Simulation summary

| formula | space group | case | functional | volume [Å3/atom] | expt. |
|---|---|---|---|---|---|
| ordered In2Se0.5S0.5 | R-3m | pressure: 2 GPa | DFT (PBEsol) | 24.2 | - |
| HgFeCd2Te4 | Pmm2 | uniaxial [010] strain of +0.75% | DFT (PBEsol) | 32.0 | - |
| RhTi3 | Cmcm | - | mBEEF | 15.5 | - |
| Sc3Cd2In | P4/mmm | - | PET-OMat-S (machine-learned potential) | 22.4 | - |
| MoTi2ZrN4 | R3m | -1.5% isotropic strain within the (0001) plane | DFT (PBEsol) | 9.9 | - |
| Ni3Cr | Pmmm | +1.5% isotropic strain within the (001) plane | PET-OMat-S (machine-learned potential) | 11.1 | - |
| ScYN2 | C2/m | uniaxial [010] strain of -3% | DFT (PBEsol) | 12.5 | - |
| Al4CuTi5 | P4/mmm | - | SevenNet-l3i5 (machine-learned potential) | 15.8 | - |
| C4H4O2 | P21 | +1% isotropic strain within the (001) plane | HSE06+D3 | 10.3 | unstrained C4H4O2 (P21): volume = 10.63 Å³/atom (190 K, diffraction) |
| Ru3Si | Fm-3m | - | TM | 13.4 | - |
| SnZnO3 | Amm2 | - | SOGGA | 16.6 | - |
| Kr | Fm-3m | - | r²SCAN+D3(BJ) | 46.3 | - |
| Ga4CaO7 | C2/c | uniaxial [100] strain of +0.8% | GFN1-xTB (tight binding) | 13.3 | unstrained Ga4CaO7 (C2/c): volume = 13.36 Å³/atom (diffraction) |
| anti-CdI2-type Ti2O | P-3m1 | +0.5% uniaxial strain along [0001] | DFT (PBEsol) | 11.9 | - |
| C4H4N8 | P21/c | - | rVV10 | 10.1 | volume = 10.52 Å³/atom (293 K, diffraction) |
| RhZnF6 | R-3 | - | DFT (PBEsol) | 12.3 | - |